Calculated properties

With PET-OMat-S (machine-learned potential), we obtain for rutile-type CoF$_2$ ((001) biaxial strain, ε = -3%) a volume of 11.7 Å³/atom. In the lab, unstrained CoF2 (P42/mnm) shows a volume of 11.68 Å³/atom (293 K, diffraction).
Calculations on Ir5CoAl6 (Cmmm) (+1% uniaxial strain along [100]) with PET-OMat-S (machine-learned potential) yield an energy relative to the unstrained cell of 1.173 meV/atom and a uniaxial stress, positive in tension of 2.808 GPa.
With DFT (r2SCAN), we obtain for Pb$_5$C$_4$Ge (P3m1) (pressure: 3 GPa) a density of states within about 0.2 eV of the Fermi level of 0.216 states/eV per atom.
With DFT (r2SCAN), we obtain for rhombohedral KNbO3 (R3m) (remark: doubtful) a mean distance to the nearest neighbour of 2.066 Å.
With AM05, we obtain for ordered GeHf$_{0.5}$Zr$_{0.5}$O$_3$ (P4/mmm) (remark: doubtful) a hole mass (harmonic mean over directions) of 1.591 m_e.
With AM05, we obtain for Ti$_2$LaCsSe$_6$ (P$\bar{6}$m2) (remark: doubtful: it includes the strain energy of another functional's geometry) an energy of formation of -1.23 eV/atom.
Calculations on Ta$_3$ZrSi$_4$ (Pmm2) with DFT (LDA) yield a density of states within about 0.2 eV of the Fermi level of 0.445 states/eV per atom.
Calculations on TaNbP2 (Imm2) (+4.5% uniaxial strain along [010], other dimensions held) with DFT (r2SCAN) yield a mean distance to the nearest neighbour of 2.562 Å, a shortest distance from P to its first shell of neighbours of 2.550 Å and a longest distance from P to its first shell of neighbours of 2.588 Å.
With PET-OMat-S (machine-learned potential), we obtain for rock salt LaSb (Fm$\bar{3}$m) ((001) biaxial strain, ε = +0.5%) a lowest optical phonon at the zone centre (negative if imaginary) of 103.3 cm⁻¹.
With HSE06+D3(BJ), we obtain for CdSn5O6 (Cm) a theoretical smallest direct gap of 1.907 eV.
With SevenNet-0 (machine-learned potential), we obtain for Ga$_3$PAs$_2$ (Cc) a volume of 22.7 Å³/atom.
Calculations on PdFe$_2$ (I4/mmm) with DFT (PBE) yield a theoretical band gap of 0.00 eV.
With DFT (PBE), we obtain for Ti$_3$C$_2$Si (P6$_3$/mmc) ((0001) biaxial strain, ε = -3%) a lattice constant a of 2.980 Å, a lattice constant c of 18.04 Å, a density of 4.683 g/cm³, a mean distance to the nearest neighbour of 2.184 Å, a shortest distance from Ti to its first shell of neighbours of 2.064 Å and a longest distance from Ti to its first shell of neighbours of 2.155 Å. In the lab, unstrained Ti3C2Si (P63/mmc) shows a = 3.068 Å and a density of 4.52 g/cm³ (theoretical (X-ray) density).
Calculations on hexagonal CdS with DFT (r2SCAN) yield a lattice constant a of 4.168 Å, a lattice constant c of 6.773 Å, a density of 4.710 g/cm³ and a mean distance to the nearest neighbour of 2.547 Å. When CdS (P63mc) is measured, a = 4.14 Å and the density is 4.82 g/cm³ (hexagonal, 298 K).
Calculations on LiFe$_3$ (Pm$\bar{3}$m) with DFT (LDA) yield a bulk modulus of 176 GPa.
With DFT (PBEsol), we obtain for Zn3S2Se (P3m1) (-4.5% biaxial strain in the (0001) plane, other dimensions held) an energy relative to the unstrained cell of 52.22 meV/atom and a mean in-plane stress, positive in tension of -9.659 GPa.
Calculations on PbFCl-type SrFCl with GW (G₀W₀@PBE) yield a theoretical band gap of 8.67 eV.
With MS2, we obtain for a nanosheet of BiSbSe$_3$ a theoretical band gap of 0.70 eV.
With DFT (PBE), we obtain for ordered Mg$_2$BiBr$_{0.5}$Cl$_{0.5}$ (P2/m) (remark: doubtful: the cells may differ in a second way, such as a distortion that only some of them made, so their differences needn't come from the stated change) a lowest optical phonon at the zone centre (negative if imaginary) of -40.47 cm⁻¹.
Calculations on Ti$_2$LaKO$_6$ (Amm2) (sheared by +3.38% between the [100] and [001] axes) with PBEsol+U yield a theoretical smallest direct gap of 2.935 eV.
With PET-OMat-S+D3(BJ) (machine-learned potential), we obtain for Bi$_2$SnSb$_2$Te$_7$ (P$\bar{3}$m1) a lowest optical phonon at the zone centre (negative if imaginary) of 18.43 cm⁻¹.
With MACE-MPA-0 (machine-learned potential), we obtain for CuPtCo$_2$ (Cm) a volume of 12.6 Å³/atom.
With DFT (PBE), we obtain for FePtSb (P-62m) a spin polarisation near the Fermi level of -59.91 % and a largest spin moment on one atom of 2.715 μB.
With DFT (r2SCAN), we obtain for beta-FeB (Pnma) (without spin polarization) (remark: doubtful: it includes the strain energy of another functional's geometry) an energy relative to the ferromagnetic start of 325.9 meV per Fe atom.
With PET-OMat-S (machine-learned potential), we obtain for TiAl$_4$C$_4$ (P$\bar{3}$m1) (uniaxial [1$\bar{1}$00] strain of +3%) a volume of 11.5 Å³/atom.
Calculations on pyrite-type PdS$_2$ with PET-OMAD-S (machine-learned potential) yield a volume of 16.8 Å³/atom. When PdS2 (Pbca) is measured, the volume is 18.99 Å³/atom (diffraction).
Calculations on a sheet of PdTa2S4Se2 with DFT (LDA) yield a work function of 5.80 eV.
With revTPSS, we obtain for CrTa$_3$C$_2$ (P6$_3$/mmc) (remark: doubtful: it includes the strain energy of another functional's geometry) an energy of formation of -0.35 eV/atom.
Calculations on berlinite (AlPO$_4$) with DFT (PBE) (remark: doubtful) yield a hole mass (harmonic mean over directions) of 3.733 m_e.
Calculations on Ti2NbWCo8 (Pmm2) (+1% biaxial strain in the (010) plane) with DFT (PBEsol) yield a volume of 12.0 Å³/atom.
Calculations on VK$_2$CsF$_7$ (P4/mbm) with DFT (r2SCAN) yield a largest spin moment on one atom of 0.960 μB.
With PBE+D3(BJ), we obtain for rock salt GaTe (Fm$\bar{3}$m) a volume of 24.5 Å³/atom. When GaTe (C2/m) is measured, the volume is 29.94 Å³/atom (diffraction).